Computed values

GaBAs2 (space group R3m), +2.4% biaxial strain in the (0001) plane, other dimensions held by GGA-PBEsol -> energy relative to the unstrained cell 12.17 meV/atom, mean in-plane stress, positive in tension 4.711 GPa
NaCl-type HfC by r²SCAN -> formation energy -1.14 eV/atom [observed: formation enthalpy = -230.1 kJ/mol (298 K)]
hcp Re (space group P63/mmc), at 8 GPa by EAM (force field) -> lowest optical phonon at the zone centre (negative if imaginary) 126.6 cm⁻¹
fluorite-type LaH2 (space group Fm-3m, no. 225), -1% isotropic strain within the (001) plane by GGA-PBEsol -> resistivity from phonons at 300 K (in the basal plane) 15.70 μΩ cm, resistivity from phonons at 300 K (along c) 16.86 μΩ cm, electron-phonon coupling constant λ 0.197, electrons' mean free path at 300 K 10.59 nm [observed: unstrained LaH2 (Fm-3m): resistivity = 30 μΩ cm (295 K)]